Computed values

| compound | space group | system | functional | volume [Å³/atom] | experimental value |
|---|---|---|---|---|---|
| Pd4AgAu2 | C2/c | - | PBEsol | 15.5 | - |
| SnGeSe2 | R-3m | +1% [11-20] uniaxial strain | PBEsol | 23.9 | - |
| Sc4Po3Te | Pm-3m | - | HISS | 26.8 | - |
| MoCu5 | P-62m | - | HISS | 12.4 | - |
| C5BCl2MnO5 | Fdd2 | pressurized to 3 GPa | rVV10 | 14.3 | C5BCl2MnO5 (Fdd2) at ambient pressure: volume 17.30 Å³/atom (173 K, diffraction) |
| TiAlBr6 | R-3 | - | PBEsol | 25.1 | - |
| CoSn2 | I4/mcm | - | PBEsol | 17.7 | volume 18.42 Å³/atom (diffraction) |
| Fe6AlSi | P-6m2 | - | PET-OMat-S (machine-learned potential) | 11.7 | - |